Simulation summary

formula  symmetry  system  theory  result  measured
KMnZnAs2  I-4m2  -  DFT-r2SCAN  cell volume per atom 23 Å³ per atom  -
CeIrPtB  P3_212  -  DFT-PBE  bulk modulus B 164 GPa  -
MnRh2Se4  Fd-3m  double counting: following, kelvin: 600  PBEsol+DMFT at 600 K  share of the density of states projected onto magnetic ions at the poorer gap edge in dynamical mean-field theory (0 if there is no gap or a wide band sets it) 6 %  -
antiperovskite Co3InN  -  -  DFT-r2SCAN  spin polarisation of the current along its most favourable direction 0.0 %; max. AM spin splitting 0.00 eV; average altermagnetic (AM) splitting of opposite-spin bands 0.000 eV  -
CdMn4Fe3O12  Im-3  -  DFT-r2SCAN  magnetization M 0.0 μB per atom  -
CaFeO3  Pnma  -  DFT-r2SCAN  crystallographic density Dx 4.54 g/cc; formation energy with respect to competing phases -30 meV/atom; atomisation energy per atom 5.33 eV/atom; density of states at the Fermi energy 0.18 per eV per atom  -
Cs3Sb  P6_3/m  -  DFT-PBE  cell volume per atom 67 Å³ per atom  -
Ti3Fe9Si4  I4/mmm  -  DFT-r2SCAN  magnetization M 0.2 μB per atom  -
GaI  Cmcm  -  rev-vdW-DF2  theoretical band gap 1.6 eV  -
MnSnAs2  Pna2_1  -  a study of an altermagnet's splitting in HSE06 (with PBEsol's k-mesh correction)  average altermagnetic splitting ⟨ΔE⟩ from HSE06 0.028 eV  -
orthorhombic inverse perovskite Sr3SiO  -  -  DFT-PBE  cell volume per atom 26 Å³ per atom  volume 25.54 Å³/atom (diffraction)
Fe8CH  Immm  -  DFT-r2SCAN  theoretical band gap 0.0 eV  -